Calculated properties

According to DFT-LDA, matlockite PbFCl (biaxially strained by -0.75% in the (001) plane) has a V/N of 19.1 Å³ per atom. When unstrained PbFCl (P4/nmm) is measured, the volume is 20.32 Å³/atom (diffraction). According to DFT (PBE), SnSi2CGe2 (Cm) has a V/N of 19.3 Å³ per atom. According to MACE-MPA-0 (machine-learned potential), Co2Pt5NiSi8 (Cm) (+1% uniaxial strain along [100]) has a V/N of 14.0 Å³ per atom. According to rVV10, ScInN2 (R-3m) has a V/N of 12.4 Å³ per atom. According to DFT (PBEsol), orthorhombic In3PSb2 (Imm2) has a V/N of 31.3 Å³ per atom. According to MACE-MPA-0 (machine-learned potential), tetragonal SnIn2SiO6 (I4/m) has a V/N of 11.6 Å³ per atom. According to rev-vdW-DF2, monoclinic ordered PbSe0.6Te0.4 (C2/m) (biaxially strained by -1.6% in the (0001) plane) has a V/N of 32.2 Å³ per atom. At the SevenNet-0 (machine-learned potential) level, tetragonal ZrNF (P42/mmc) shows a V/N of 11.8 Å³ per atom. At the DFT (PBEsol) level, ZrMoSi4 (F222) shows a V/N of 14.7 Å³ per atom. At the SevenNet-0 (machine-learned potential) level, KAuF4 (I4/mcm) shows a V/N of 18.6 Å³ per atom. As measured, it has a volume of 17.01 Å³/atom (diffraction). At the DFT (PBE) level, monoclinic CoCuAl5 (Cm) (biaxially strained by +1% in the (010) plane) shows a V/N of 14.5 Å³ per atom. At the PET-OMat-S (machine-learned potential) level, rhombohedral Li2HfMoO6 (R3) (uniaxial strain ∥ [0001]: -1.5%) shows a V/N of 10.8 Å³ per atom.